CaCu2Sn2 (I4/mmm) | r2SCAN meta-GGA | formation energy: -0.30 eV per atom
Ag2 I4 Mg1 (I-42m) | r2SCAN meta-GGA | magnetic moment: 0.00 μB per atom
Ba2 I1 P1 (R-3m) | HSE06 hybrid DFT | calculated band gap: 1.91 eV
Bi1 Cl1 Sr2 (R-3m) | r²SCAN+rVV10 | density: 5.03 g/cm³ | energy above competing phases: 135 meV/atom | cohesive energy: 3.66 eV/atom
Zn2VN3 (Cmc21) | r2SCAN meta-GGA | calculated band gap: 1.47 eV; vs experimental value: Zn2VN3 (alloy, P63mc): band gap = 2.15 eV (film, optical transmittance edge)
cubic potassium hexachlorostannate(IV) (Fm-3m) | r²SCAN+rVV10 | shear modulus: 10.2 GPa | Young's modulus: 26.2 GPa
NiAs-type RhBi (P63/mmc) | r2SCAN meta-GGA | formation energy: -0.19 eV per atom
vacancy-ordered double perovskite Cs2HfBr6 (Fm-3m) | HSE06 hybrid DFT | calculated band gap: 4.38 eV
Br1 P1 Sr2 (R-3m) | HSE06 hybrid DFT | calculated least direct gap: 2.36 eV
Ca2 I1 P1 (R-3m) | evGW0 | calculated band gap: 3.14 eV
magnesium indium sulfide (I-42m) | r2SCAN meta-GGA | density: 3.57 g/cm³ | energy above competing phases: 42 meV/atom | cohesive energy: 3.62 eV/atom; vs experimental value: MgIn2S4 (spinel, Fd-3m): density = 4.132 g/cm³ (X-ray density)
Bi1 Ca2 I1 (R-3m) | r²SCAN+rVV10 | formation energy: -1.36 eV per atom
Ca2 Cl1 Sb1 (R-3m) | r²SCAN+rVV10 | density: 3.35 g/cm³ | energy above competing phases: 129 meV/atom | cohesive energy: 3.87 eV/atom
La1 Mn1 Si2 (Cmcm) | r2SCAN meta-GGA | calculated band gap: 0.00 eV
In1 Se2 Y1 (R-3m) | r²SCAN+rVV10 | magnetic moment: 0.00 μB per atom
BeIn2S4 (I-42m) | r2SCAN meta-GGA | calculated least direct gap's slope with the logarithm of the volume: -2.83 eV
Sr2SbI (R-3m) | HSE06 hybrid DFT | calculated band gap: 1.72 eV
In1 Sc1 Se2 (R-3m) | r²SCAN+rVV10 | magnetic moment: 0.00 μB per atom
chalcopyrite copper aluminium diselenide (I-42d) | HSE06 hybrid DFT | calculated band gap: 2.28 eV; vs experimental value: band gap = 2.61 eV (diffuse reflectance)
Bi1 I1 Sr2 (R-3m) | HSE06 hybrid DFT | calculated band gap: 1.56 eV
chalcopyrite silver aluminum disulfide (I-42d) | HSE06 hybrid DFT | calculated least direct gap: 3.16 eV; vs experimental value: band gap = 3.13 eV (single crystal, room-temperature gap)
K2TiBr6 (Fm-3m) | r²SCAN+rVV10 | volume: 30.1 Å³ per atom
Be1 Ga2 S4 (I-42m) | DD-RSH-CAM with spin-orbit coupling | calculated band gap: 3.97 eV
Al1 Rh5 Ti2 (Pbam) | r2SCAN meta-GGA | shear modulus: 108 GPa | Young's modulus: 279 GPa
Ba1 Cu2 Ge2 (I4/mmm) | r2SCAN meta-GGA | volume: 20.1 Å³ per atom
Ag2 Ba1 Sn2 (I4/mmm) | r2SCAN meta-GGA | formation energy: -0.43 eV per atom
Ag2 Ge1 S3 (Cmc21) | DD-r²SCANH with spin-orbit coupling | calculated band gap: 1.80 eV; vs experimental value: optical gap = 2.04 eV (extrapolated as for an indirect gap, at an unstated temperature, by diffuse reflectance, on a polycrystalline sample)
chalcopyrite silver aluminum diselenide | r2SCAN meta-GGA | magnetic moment: 0.00 μB per atom
Ba1 Cu2 Sn2 (I4/mmm) | r2SCAN meta-GGA | magnetic moment: 0.00 μB per atom
Ge1 S4 Zn2 (I-42m) | r2SCAN meta-GGA | electronic permittivity by r2SCAN: 5.45
Be1 Ga2 Se4 (I-42m) | DD-RSH-CAM with spin-orbit coupling | calculated band gap: 2.60 eV
chalcopyrite copper gallium selenide (I-42d) | HSE06 hybrid DFT | calculated band gap: 1.35 eV; vs experimental value: band gap = 1.7 eV (chalcopyrite, 298 K)